## FeB-type TiB
PET-MAD-S 1.6 (machine-learned potential) results
mean atomic volume: 10.6 Å3/atom
lab value: volume = 10.67 Å³/atom (diffraction)

## LaNaO2 (#141)
DFT (PBEsol) results
unit-cell parameter a: 4.768 angstrom
c lattice constant: 11.36 angstrom
density: 4.987 g cm⁻³
mean distance to the closest neighbouring atom: 2.417 angstrom
shortest interatomic contact: 2.417 angstrom
lab value: a = 4.8, c = 11.29 Å (α-LiFeO2 type)